crystal, space group, case, measured, theory, remark, result
TaAg₂Cu, P4/mmm, -, -, PET-OMat-S (machine-learned potential), -, shear modulus (Hill average) 37.78 GPa; Young's modulus (Hill average) 102.8 GPa; elastic constant C11 212.2 GPa; elastic constant C12 74.79 GPa; elastic constant C13 92.71 GPa; elastic constant C33 163.5 GPa
Sr₄Ni₃P, Pmm2, -, -, r2SCAN meta-GGA, -, density of states within about 0.2 eV of the Fermi level 0.507 states/eV per atom
SrMgZnSi₂, P4₂/mmc, -, -, r2SCAN meta-GGA, -, density of states within about 0.2 eV of the Fermi level 0.239 states/eV per atom; shear modulus (Hill average) 44.17 GPa; Young's modulus (Hill average) 107.0 GPa; elastic constant C11 122.5 GPa; elastic constant C12 25.56 GPa; elastic constant C13 35.71 GPa
Ba₃Y₄O₉, R3, -2.4% biaxial strain in the (0001) plane, "unstrained Ba3Y4O9 (R3): a = 6.11, c = 25.187 Å (293 K, X-ray and neutron powder diffraction)", GGA-PBEsol, -, lattice constant a 5.901 Å; lattice constant c 25.68 Å; density 5.863 g/cm³; mean distance to the nearest neighbour 2.269 Å; shortest distance from Y to its first shell of neighbours 2.175 Å; longest distance from Y to its first shell of neighbours 2.400 Å
Hf4GaGeC2, P-6m2, -, -, r2SCAN meta-GGA, -, formation energy -0.90 eV/atom
Au₂Zn₃Ga₃, R32, -, -, HSE06 hybrid DFT, -, theoretical band gap 0.00 eV
ZnTe, Pnma, at 0.5 GPa, ZnTe (F-43m) at ambient pressure: volume 28.08 Å³/atom (diffraction), r2SCAN meta-GGA, -, volume 29.8 Å³/atom
Bi₂TeO₆, Aea2, -, -, DSH, -, theoretical band gap 3.36 eV
Ba2ZnS3, Pnma, -, "band gap 3.18 eV (powder, optical absorption spectrum)", HISS, -, theoretical band gap 3.30 eV
Re₃Ir, Pm3̄m, +1% biaxial strain in the (001) plane, -, r2SCAN meta-GGA, -, "density of states within about 0.2 eV of the Fermi level 0.720 states/eV per atom; mean Fermi velocity 5.659 10⁵ m/s; energy relative to the unstrained cell 4.674 meV/atom; mean in-plane stress, positive in tension 5.284 GPa"
ZrPdAuIn, F4̄3m, +2% biaxial strain in the (111) plane, -, r2SCAN-L, -, "density of states within about 0.2 eV of the Fermi level 0.466 states/eV per atom; mean Fermi velocity 5.583 10⁵ m/s; energy relative to the unstrained cell 10.26 meV/atom; mean in-plane stress, positive in tension 4.294 GPa"
Sc₆SeTe₈, P3m1, -1% biaxial strain in the (0001) plane, -, r2SCAN+rVV10, -, strain normal to the (0001) plane 0.618 %
Tl3CdBi, P21/m, -, -, SevenNet-l3i5 (machine-learned potential), without LO-TO splitting, highest zone-center phonon frequency 72 cm-1
Zr3TiO8, P-43m, -, -, r2SCAN-L, -, theoretical smallest direct gap 3.503 eV
In₂Te₃, I4₁md, -, "In2Te3 (α, F-43m): electron mass 0.7 m_e (density-of-states)", r2SCAN meta-GGA, -, mean electron effective mass 0.44 m_e
HfZr₂N, Cmc2₁, -3% biaxial strain in the (010) plane, -, r2SCAN meta-GGA, -, longest distance from N to its first shell of neighbours 2.343 Å; strain normal to the (010) plane 2.261 %
Rn, P63/mmc, -, -, r2SCAN+D3(BJ), -, theoretical band gap 5.52 eV
Cs₂KRhCl₆, Fm3̄m, on the lattice of Cs2AgRhCl6, -, HSE06 hybrid DFT, -, onset of strong absorption (10 per μm) 5.177 eV; reflectance at 589 nm 9.017 %; refractive index at 589 nm 1.858; extinction coefficient at 589 nm 0.000; refractive index at 193 nm 2.043; extinction coefficient at 193 nm 0.007
IrCo₃Ni, Imm2, "+2% biaxial strain in the (010) plane, other dimensions held", -, SOGGA, -, net magnetic moment 0.00 μB/atom
LaTlSeTe, P-6m2, -, -, GGA-PBEsol, -, elastic Debye temperature 164.8 K
Nb₂Ga₃, P1̄, -, -, PET-MAD-S 1.6 (machine-learned potential), -, volume 16.5 Å³/atom
AuBiO2, P21/m, -, -, MACE-MPA-0+D3(BJ) (machine-learned potential), -, formation energy -0.88 eV/atom
Ti₅Ir, C2/m, -, -, PET-OMAD-S (machine-learned potential), -, formation energy -0.37 eV/atom
GeBr₄, I4̄2m, at 6 GPa, "GeBr4 (P21/c) at ambient pressure: volume 34.68 Å³/atom (93 K, diffraction)", DFT-LDA, -, volume 24.3 Å³/atom